Q: What does HSE06+D3 give for rhombohedral ZnIn2S4 in R3m (remark: without LO-TO splitting)?
A: The highest optical phonon frequency at Γ is 380 1/cm.

Q: What does MACE-MPA-0 (machine-learned potential) give for Y2PdAg in P4/mmm (remark: without LO-TO splitting)?
A: The highest optical phonon frequency at Γ is 135 1/cm.

Task: estimate the r²SCAN result for Hf3ScTa2 in #189.
Answer: density of states within about 0.2 eV of the Fermi energy 1.100 states/eV per atom, intraband plasma frequency ωp (isotropic average) 2.828 eV, ab-plane unscreened plasma frequency 2.814 eV, c-axis Drude plasma frequency 2.857 eV, directionally averaged resistivity–mean free path product 14.69 10⁻¹⁶ Ω m² and basal-plane ρλ 15.31 10⁻¹⁶ Ω m²

Q: What does r²SCAN give for Pb3Se3TeZn in #160 (remark: without LO-TO splitting)?
A: The highest optical phonon frequency at Γ is 159 1/cm.

Task: estimate the r²SCAN result for Cd3CsLiO4 in #8.
Answer: electron band mass 0.27 m₀

Task: estimate the GGA-PBEsol result for Rb2Cd2F4BrCl in I4mm (remark: without LO-TO splitting).
Answer: highest optical phonon frequency at Γ 413 1/cm

Task: estimate the HSE result for Al2Bi3Ga3P2 in #160 (remark: doubtful: it includes the strain energy of another functional's geometry).
Answer: heat of formation -0.14 eV/atom

Task: estimate the r²SCAN result for CsI6InTlY in #146.
Answer: density 4.318 g/cc, average nearest-neighbor distance 3.200 Å, cell length a 8.651 Å, unit cell dimension c 23.18 Å, mean Tl–neighbor distance (6 nearest neighbors) 3.514 Å and mean In–neighbor distance (6 nearest neighbors) 3.469 Å

Experimentally, ZrOS (P213) has a volume of 15.40 Å³/atom (diffraction).
Q: What does GGA-PBEsol give for tetragonal zirconium oxysulfide in #129?
A: The cell volume per atom is 13.4 Å^3/atom.

Q: What does PET-OMAD-S (machine-learned potential) give for Hg4S3Se3Zn2 in #156 ((0001) in-plane biaxial strain of -1.5%)?
A: The lowest Γ-point phonon frequency excluding acoustic modes (imaginary reported as negative) is 16.82 1/cm.

Q: What does r²SCAN give for Pd3TaTi4 in #123?
A: The cell volume per atom is 16.0 Å^3/atom.

Task: estimate the r²SCAN result for BiGe2S5Sb in #8 (constrained to the Ge2BiSbSe5 lattice) (remark: without LO-TO splitting).
Answer: highest optical phonon frequency at Γ 328 1/cm

Q: What does DFT-LDA give for AsSSc2 in #166?
A: The heat of formation is -1.81 eV/atom.

Q: What does GFN1-xTB (tight binding) give for CSiSn6 in #156 ((0001) in-plane biaxial strain of +0.75%) (remark: without LO-TO splitting)?
A: The highest optical phonon frequency at Γ is 535 1/cm.

Q: What does DFT-LDA give for AuCuZr2 in #139?
A: The density of states within about 0.2 eV of the Fermi energy is 0.965 states/eV per atom and the average band velocity magnitude at EF is 5.078 10⁵ m/s.

Q: What does AM05 give for NbSi4Ti in #2 (remark: doubtful: it includes the strain energy of another functional's geometry)?
A: The ΔE_mix vs. Cmcm NbSi2 and Cmcm TiSi2 is 3.636 meV per atom.

Q: What does r2SCAN+rVV10 give for BaNi in P63/mmc?
A: The cell volume per atom is 26.5 Å^3/atom.

Task: estimate the HSE result for WGa in Cmcm.
Answer: density of states within about 0.2 eV of the Fermi energy 0.486 states/eV per atom and average band velocity magnitude at EF 5.783 10⁵ m/s

In experiments on Cu2Sb (P4/nmm), the formation enthalpy is -11.7 kJ/mol (298 K).
Q: What does HSE give for dicopper antimonide (Cu2Sb) in #194 (remark: doubtful: it includes the strain energy of another functional's geometry)?
A: The heat of formation is 0.13 eV/atom.

Task: estimate the MS-B86bl result for lithium aluminum disulfide (LiAlS2) in #122.
Answer: cell volume per atom 20.4 Å^3/atom

Task: estimate the DFT-LDA result for SbSrZn in #12.
Answer: transverse acoustic velocity vT in polycrystalline form 1.859 km/s and Debye temperature from elastic constants 206.6 K

Task: estimate the PBEsol+D3(BJ) result for Au2BiCs4Sb in #38.
Answer: cell volume per atom 37.6 Å^3/atom

Q: What does r²SCAN give for BaGeSe4Sr in #6?
A: The cell volume per atom is 30.3 Å^3/atom.

Task: estimate the SG4 result for Cu3S2Sn2 in #166.
Answer: density of states within about 0.2 eV of the Fermi energy 0.428 states/eV per atom